K2MnGeF6 (space group R-3), (0001) in-plane biaxial strain of -2%
functional: PBEsol
net magnetic moment μ: 0.50 μB per atom

AuCu2Ag (space group P4/mmm)
functional: r2SCAN
remark: without LO-TO splitting
highest-frequency Γ mode without LO–TO splitting: 197 cm⁻¹

C2Cl4N3P (space group Cmcm), at 2 GPa
functional: rVV10
remark: without LO-TO splitting
highest-frequency Γ mode without LO–TO splitting: 1489 cm⁻¹

CsScH2P2O8 (space group P21/c), +4.5% [100] uniaxial strain
functional: r2SCAN
unit-cell parameter a: 5.617 angstrom
b-axis lattice constant: 9.074 angstrom
lattice parameter c: 14.54 angstrom
crystal density: 3.325 g/cm^3
mean NN distance: 1.517 angstrom
shortest P nearest-neighbour distance: 1.517 angstrom
lab value: CsScH2P2O8 (P21/c): a = 5.364, b = 9.16, c = 14.705 Å (single crystal, 295 K, single-crystal X-ray diffraction, on the paper's own axes)

Al2B6N5P3 (space group P3m1), -2% [1-100] uniaxial strain
functional: PBEsol
R at 589 nm: 22.76 %
index of refraction at 589 nm: 2.823
extinction coefficient k at 589 nm: 0.055
index of refraction at 193 nm: 3.001
extinction coefficient k at 193 nm: 1.519

Ni2Al3 (space group I4/mmm), +2.4% uniaxial strain along [100]
functional: MEAM (force field)
total energy per atom referenced to zero strain: 0.479 meV per atom
uniaxial stress σ (positive in tension): 0.669 GPa

NbMo3 (space group Immm)
functional: r2SCAN
average volume per atom: 16.2 Å^3/atom

ReSSe (space group R3m)
functional: r2SCAN+rVV10
remark: doubtful: it relaxed to a cell whose proportions differ from the given one's by over 8%
average volume per atom: 19.6 Å^3/atom

MnCo2Fe8 (space group C2/m)
functional: PBEsol
net magnetic moment μ: 2.08 μB per atom

La2Ru3CoAl4 (space group P-4m2)
functional: optB88-vdW
remark: doubtful: it includes the strain energy of another functional's geometry
formation energy from the elements: -0.48 eV/atom

C2H4N4 (space group P21/c)
functional: HSE06+D3(BJ)
remark: doubtful: it includes the strain energy of another functional's geometry
formation energy from the elements: -0.05 eV/atom

MgIrZn2O6 (space group R3), at 10 GPa
functional: PBEsol
near-Fermi-level density of states (DOS, window half-width ≈ 0.2 eV): 0.587 states/eV per atom

InSnSb (space group F-43m)
functional: HSE06
average volume per atom: 30.7 Å^3/atom

ZnTiH6 (space group R-3m)
functional: r2SCAN
near-Fermi-level density of states (DOS, window half-width ≈ 0.2 eV): 0.288 states/eV per atom

La3LuPt4Sn2 (space group Amm2)
functional: HSE06
remark: doubtful: it includes the strain energy of another functional's geometry
formation energy from the elements: -1.23 eV/atom

PbHg2MgTe4 (space group R3m)
functional: r2SCAN
formation energy from the elements: -0.41 eV/atom

C8H4N2S2 (space group P21/c), at 6 GPa
functional: HSE06+D3
unit-cell parameter a: 3.473 angstrom
b-axis lattice constant: 15.72 angstrom
lattice parameter c: 6.365 angstrom
crystal density: 2.114 g/cm^3
mean NN distance: 1.257 angstrom
shortest H nearest-neighbour distance: 1.077 angstrom

ZrSnPtS6 (space group P-31c)
functional: SCAN+rVV10
calculated lowest direct bandgap: 1.602 eV

Mg4RuAg3 (space group P4/mmm)
functional: r2SCAN
elastic stiffness constant C33: 105.1 GPa
elastic stiffness constant C44: 58.38 GPa
νH: 0.304

Pb2MgS3 (space group I4/mmm)
functional: r2SCAN
remark: doubtful
effective mass of electrons: 0.32 m_e

Cu3PSSe3 (space group Cm)
functional: PET-OMAD-S (machine-learned potential)
Hill-averaged shear modulus GH: 29.14 GPa
modulus of elasticity (Hill average): 77.75 GPa
νH: 0.334
aggregate compressional wave velocity VP: 4.684 km s⁻¹
vt (polycrystal): 2.337 km s⁻¹
Debye temperature (elastic): 292.1 K

SbGaSeTe2 (space group R3m), at 1 GPa
functional: r2SCAN+D3(BJ)
ΔV/V0: -3.087 %

SbI3 (space group P-31m), on the lattice of RuI3
functional: r2SCAN+rVV10
K0: 57 GPa

C4H21NO6 (space group P21/m), at 0.5 GPa
functional: rVV10
lowest zone-center optical phonon frequency (negative if imaginary): 46.30 cm⁻¹

KYO2 (space group P63/mmc)
functional: PBEsol
formation energy from the elements: -2.85 eV/atom

KTcCl6 (space group R-3m), [1-100]–[11-20] shear strain: +2.25%
functional: r2SCAN
mean NN distance: 2.441 angstrom
shortest Cl nearest-neighbour distance: 2.305 angstrom
longest Cl bond length in the first coordination shell: 2.305 angstrom

CsLaTa2O6 (space group Fm-3m)
functional: r2SCAN
crystal density: 8.898 g/cm^3
mean NN distance: 2.211 angstrom
unit-cell parameter a: 8.167 angstrom
average of the 12 shortest interatomic distances from the Cs site: 2.887 angstrom

Cs6BiSbS6 (space group R3m)
functional: r2SCAN
median of the energy distribution of optical transitions: 6.264 eV

Mn2AgAl3 (space group P4/mmm), -4.5% [001] uniaxial strain
functional: WC
total energy per atom referenced to zero strain: 4.458 meV per atom
uniaxial stress σ (positive in tension): -1.808 GPa

Ag4CuAuNb2Te8 (space group I-4m2), at 3 GPa
functional: HSE06
calculated lowest direct bandgap: 1.810 eV

In2AlN3 (space group P3m1), +1% uniaxial strain along [0001]
functional: PET-MAD-S 1.6 (machine-learned potential)
average volume per atom: 13.8 Å^3/atom

strontium nitride hydride (space group Fd-3m)
functional: PBEsol
average volume per atom: 19.2 Å^3/atom